Calculated properties

Crystal; Symmetry; Case; Method; Result; observed
tetragonal HfZrNi2Au2Si4; P-4m2; (2+2) SL; r²SCAN; "ρ_calc 9.778 g cm⁻³; mean nearest-neighbour distance 2.449 Å; cell length a 3.832 Å; unit cell dimension c 20.66 Å; mean separation ⟨d⟩ between zirconium and its 16 closest neighbors 3.084 Å; mean separation ⟨d⟩ between hafnium and its 16 closest neighbors 3.068 Å"; -
SnTe; P63/mmc; -; r²SCAN; "ρ_calc 6.203 g cm⁻³; mean nearest-neighbour distance 3.212 Å; cell length a 4.399 Å; unit cell dimension c 7.869 Å; mean separation ⟨d⟩ between tin and its 6 closest neighbors 3.212 Å"; SnTe (Fm-3m): density = 6.48 g/cm³
tetragonal ordered Si0.5Sn0.25Ge0.25; P-4m2; (2+2) SL; r²SCAN; "ρ_calc 4.254 g cm⁻³; mean nearest-neighbour distance 2.488 Å; cell length a 4.086 Å; unit cell dimension c 11.58 Å; mean separation ⟨d⟩ between germanium and its 4 closest neighbors 2.444 Å; mean separation ⟨d⟩ between tin and its 4 closest neighbors 2.566 Å"; -
VPdPt; Pmmm; 1 + 1 superlattice; r²SCAN; "ρ_calc 13.70 g cm⁻³; mean nearest-neighbour distance 2.679 Å; cell length a 2.719 Å; b 3.784 Å; unit cell dimension c 8.307 Å; mean separation ⟨d⟩ between platinum and its 12 closest neighbors 2.729 Å"; -
hexagonal LaCuSi; P63/mmc; -; PBEsol; "ρ_calc 6.160 g cm⁻³; mean nearest-neighbour distance 2.665 Å; cell length a 4.180 Å; unit cell dimension c 8.214 Å; mean separation ⟨d⟩ between lanthanum and its 12 closest neighbors 3.169 Å"; a = 4.265, c = 8.154 Å (diffraction)
tetragonal CaCdO2; P4/mmm; (3+3) SL; r²SCAN; "ρ_calc 5.724 g cm⁻³; mean nearest-neighbour distance 2.342 Å; cell length a 3.367 Å; unit cell dimension c 14.16 Å; mean separation ⟨d⟩ between cadmium and its 6 closest neighbors 2.367 Å; mean separation ⟨d⟩ between calcium and its 6 closest neighbors 2.382 Å"; -
monoclinic Ir2NiPtCu6; Pm; -; PBEsol; "ρ_calc 13.68 g cm⁻³; mean nearest-neighbour distance 2.541 Å; cell length a 4.507 Å; b 2.631 Å; unit cell dimension c 10.53 Å; β angle of the conventional unit cell 97.81 deg"; -
tetragonal ZrTiNb4Cd2; P-4m2; (1+1) SL; r²SCAN; "ρ_calc 8.107 g cm⁻³; mean nearest-neighbour distance 2.717 Å; cell length a 5.289 Å; unit cell dimension c 5.385 Å; mean separation ⟨d⟩ between titanium and its 14 closest neighbors 3.074 Å; mean separation ⟨d⟩ between zirconium and its 14 closest neighbors 3.097 Å"; -
HfBiSb; Pma2; 2 + 2 superlattice; r²SCAN; "ρ_calc 10.98 g cm⁻³; mean nearest-neighbour distance 3.031 Å; cell length a 5.974 Å; b 8.623 Å; unit cell dimension c 5.981 Å; mean separation ⟨d⟩ between antimony and its 5 closest neighbors 3.064 Å"; -
orthorhombic HfScGa4; Pmmm; (1+1) SL; r²SCAN; "ρ_calc 8.118 g cm⁻³; mean nearest-neighbour distance 2.623 Å; cell length a 3.266 Å; b 4.260 Å; unit cell dimension c 7.386 Å; mean separation ⟨d⟩ between scandium and its 14 closest neighbors 2.997 Å"; -
Pu2Ir3Rh3B4; P6/mmm; 1 + 1 superlattice; PBEsol; "ρ_calc 15.05 g cm⁻³; mean nearest-neighbour distance 2.284 Å; cell length a 5.589 Å; unit cell dimension c 5.778 Å; mean separation ⟨d⟩ between rhodium and its 4 closest neighbors 2.160 Å; mean separation ⟨d⟩ between iridium and its 4 closest neighbors 2.171 Å"; -
tetragonal PdPtNi2Ge2; P4mm; (1+1) SL; r²SCAN; "ρ_calc 11.53 g cm⁻³; mean nearest-neighbour distance 2.391 Å; cell length a 3.625 Å; unit cell dimension c 6.181 Å; mean separation ⟨d⟩ between palladium and its 13 closest neighbors 2.843 Å; mean separation ⟨d⟩ between platinum and its 13 closest neighbors 2.840 Å"; -
monoclinic SrY2S4; P2/m; -; HSE06; "ρ_calc 3.453 g cm⁻³; mean nearest-neighbour distance 2.756 Å; cell length a 6.778 Å; b 4.026 Å; unit cell dimension c 7.270 Å; β angle of the conventional unit cell 107.4 deg"; SrY2S4 (Th3P4 type, I-43d): density = 4.2 g/cm³ (pycnometer)
orthorhombic RuWCo2; Pmm2; (3+3) SL; PBEsol; "ρ_calc 13.70 g cm⁻³; mean nearest-neighbour distance 2.516 Å; cell length a 2.616 Å; b 12.46 Å; unit cell dimension c 4.495 Å; mean separation ⟨d⟩ between ruthenium and its 12 closest neighbors 2.575 Å"; -
hexagonal TaMoC2; P-6m2; (4+4) SL; r²SCAN; "ρ_calc 11.41 g cm⁻³; mean nearest-neighbour distance 2.216 Å; cell length a 2.980 Å; unit cell dimension c 22.77 Å; mean separation ⟨d⟩ between molybdenum and its 6 closest neighbors 2.211 Å; mean separation ⟨d⟩ between tantalum and its 6 closest neighbors 2.256 Å"; -
Ru2BC; P-6m2; 1 + 1 superlattice; r²SCAN; "ρ_calc 9.404 g cm⁻³; mean nearest-neighbour distance 2.151 Å; cell length a 2.890 Å; unit cell dimension c 5.494 Å; mean separation ⟨d⟩ between boron and its 6 closest neighbors 2.181 Å; mean separation ⟨d⟩ between carbon and its 6 closest neighbors 2.141 Å"; -